First-principles data

## F6 Na1 Nb1 (Fm-3m, #225)
DFT-r2SCAN results
volume: 18.2 Å^3/atom

## NaFeF4 (Fdd2)
DFT-r2SCAN results
volume: 12.4 Å^3/atom
lab value: NaFeF4 (P21/c): volume 12.99 Å³/atom (diffraction)

## O8 Rh2 Sb1 Ta1 (Imm2, #44)
DFT-r2SCAN results
volume: 11.2 Å^3/atom

## H3 Li4 Mn1 N1 (Pmmn, #59)
r2SCAN+rVV10 results
volume: 8.8 Å^3/atom

## Ba2 O6 Re1 Sm1 (Fm-3m, #225)
DFT-PBE results
volume: 15.5 Å^3/atom

## C1 K4 O3 Te2 (P-3m1, #164)
DFT-r2SCAN results
volume: 26.9 Å^3/atom

## B10 Ho3 Ta2 (P6/mmm, #191)
DFT-PBE results
volume: 10.6 Å^3/atom

## FeOCl·4H2O (P4/m, #83)
r2SCAN+rVV10 results
volume: 10.2 Å^3/atom

## chalcostibite CuSbS2
r2SCAN+rVV10 results
volume: 21.1 Å^3/atom
lab value: volume 20.69 Å³/atom (diffraction)

## F1 In1 (P4/nmm, #129)
r2SCAN+U results
volume: 19.8 Å^3/atom

## hexagonal-diamond Ge (P63/mmc)
DFT-r2SCAN results
volume: 22.8 Å^3/atom
lab value: Ge (Fd-3m): volume 22.63 Å³/atom (diffraction)

## Mg1 Sb1 Zn1 (Pnma, #62)
DFT-PBE results
volume: 22.7 Å^3/atom

## Bi1 Br6 Cs2 Tl1 (C2/m, #12)
r2SCAN+rVV10 results
volume: 39.4 Å^3/atom

## Fe1 H5 Zr2 (I4/m, #87)
DFT-r2SCAN results
volume: 8.7 Å^3/atom

## La5 Mg1 Pd1 Si3 (Imm2, #44), treated as non-magnetic
DFT-r2SCAN results
volume: 26.9 Å^3/atom

## Sc3FeAl3Si2 (P-62m), no spin
DFT-r2SCAN results
volume: 16.5 Å^3/atom